Computed values

Crystal; Space group; Case; Functional; Remark; Result; measured
InAl5P6; C222; neutral P vacancy (next to 4 Al), 24-atom cell; PBEsol; -; "theoretical largest energy gap near the Fermi level 0.735 eV; theoretical ε(lowest unoccupied) − ε(highest occupied) 0.000 eV"; -
H6AlO4I; C2/c; mercury substituting for aluminum, 1 in 4; LDA; -; "theoretical largest energy gap near the Fermi level 3.682 eV; theoretical ε(lowest unoccupied) − ε(highest occupied) 0.176 eV"; -
GeSi3; Pmm2; Sb substituting for Ge, 1 in 8; HSE06; -; "theoretical largest energy gap near the Fermi level 0.517 eV; theoretical ε(lowest unoccupied) − ε(highest occupied) 0.000 eV"; -
NaLiMnS2; P1; -; WC; -; "theoretical largest energy gap near the Fermi level 1.536 eV; theoretical ε(lowest unoccupied) − ε(highest occupied) 1.536 eV"; -
ordered AlP0.25As0.375Sb0.375; Cm; -; HSE06; -; "theoretical largest energy gap near the Fermi level 1.443 eV; theoretical ε(lowest unoccupied) − ε(highest occupied) 1.443 eV"; -
MnPdO4; C2/m; neutral Pd-on-Mn antisite, 36-atom cell; rVV10; not the ground state; "theoretical largest energy gap near the Fermi level 0.673 eV; theoretical ε(lowest unoccupied) − ε(highest occupied) 0.673 eV"; -
LuF3 (lutetium fluoride); Pm-3m; neutral fluorine self-interstitial, 32-atom cell; PBEsol; -; "theoretical largest energy gap near the Fermi level 6.098 eV; theoretical ε(lowest unoccupied) − ε(highest occupied) 0.163 eV"; -
ordered In0.125Al0.875P0.5As0.5; Pm; neutral arsenic-on-aluminum antisite (site 7 of 7), 32-atom cell; HSE06; -; "theoretical largest energy gap near the Fermi level 0.516 eV; theoretical ε(lowest unoccupied) − ε(highest occupied) 0.516 eV"; -
InGa6As7; Imm2; beryllium substituting for gallium (site 2 of 3), 1 in 12; HSE06; -; "theoretical largest energy gap near the Fermi level 1.212 eV; theoretical ε(lowest unoccupied) − ε(highest occupied) 0.000 eV"; -
Sr-hardystonite (strontium zinc silicate); -; -; LDA; -; "theoretical largest energy gap near the Fermi level 4.030 eV; theoretical ε(lowest unoccupied) − ε(highest occupied) 4.030 eV"; -
K2MnCl6 (potassium hexachloromanganate(IV)); Fm-3m; fluorine substituting for chlorine, 1 in 24; HSE06; doubtful; theoretical largest energy gap near the Fermi level 1.837 eV; -
ordered Ge0.5Si0.5O2; Pmmm; neutral silicon vacancy (site 2 of 2), 48-atom cell; HSE06; -; "theoretical largest energy gap near the Fermi level 3.404 eV; theoretical ε(lowest unoccupied) − ε(highest occupied) 0.351 eV; net μ_spin per cell 4 μB; max. atomic spin moment ms 0.668 μB"; -
Mg3CdTe4; P-4m2; Cl substituting for Te (next to 2 Cd and 2 Mg), 1 in 16; HSE06; -; "theoretical largest energy gap near the Fermi level 2.121 eV; theoretical ε(lowest unoccupied) − ε(highest occupied) 0.000 eV"; Mg3CdTe4 (alloy, F-43m): band gap = 2.8 eV (film)
In6P4AsSb; C2; -; DD-r2SCANH; -; "theoretical largest energy gap near the Fermi level 0.960 eV; theoretical ε(lowest unoccupied) − ε(highest occupied) 0.960 eV"; -
wurtzite-stannite Ag2HgSnSe4; -; -; HSE06; -; "theoretical largest energy gap near the Fermi level 0.495 eV; theoretical ε(lowest unoccupied) − ε(highest occupied) 0.495 eV"; -
SrSn2Se3; P-3m1; -; mBJ; -; "theoretical largest energy gap near the Fermi level 0.914 eV; theoretical ε(lowest unoccupied) − ε(highest occupied) 0.914 eV"; -
Zn3Mo2O9; P21/m; -; LAK; -; "theoretical largest energy gap near the Fermi level 3.312 eV; theoretical ε(lowest unoccupied) − ε(highest occupied) 3.312 eV"; -
CaB2H8; P42/m; neutral Li interstitial, 44-atom cell; HSE06; -; "theoretical largest energy gap near the Fermi level 5.918 eV; theoretical ε(lowest unoccupied) − ε(highest occupied) 0.000 eV"; -
CsTiTe2; C2/c; neutral titanium vacancy, 32-atom cell; r2SCAN+D3(BJ); -; "theoretical largest energy gap near the Fermi level 0.493 eV; theoretical ε(lowest unoccupied) − ε(highest occupied) 0.493 eV"; -
Ga2Al2BAs5; Cm; -; PBEsol; -; "theoretical largest energy gap near the Fermi level 0.708 eV; theoretical ε(lowest unoccupied) − ε(highest occupied) 0.708 eV"; -
SrBiVO5; P-1; fluorine substituting for oxygen (site 3 of 5), 1 in 20; DD-r2SCANH; -; "theoretical largest energy gap near the Fermi level 3.569 eV; theoretical ε(lowest unoccupied) − ε(highest occupied) 3.569 eV; net μ_spin per cell 1 μB; max. atomic spin moment ms 0.769 μB"; -
TiVCl6; C2/m; nickel substituting for vanadium, 1 in 4; HSE03; -; "theoretical largest energy gap near the Fermi level 1.193 eV; theoretical ε(lowest unoccupied) − ε(highest occupied) 1.193 eV; net μ_spin per cell 1 μB; max. atomic spin moment ms 2.311 μB"; -
CsK2YbP2O8; P-3m1; -; AK13; 4f levels left out; "theoretical largest energy gap near the Fermi level 8.136 eV; theoretical ε(lowest unoccupied) − ε(highest occupied) 0.000 eV"; -
Cd5ZnS3Te3; Cm; Hg substituting for Cd (site 2 of 5), 1 in 15; LDA; -; "theoretical largest energy gap near the Fermi level 0.419 eV; theoretical ε(lowest unoccupied) − ε(highest occupied) 0.419 eV"; -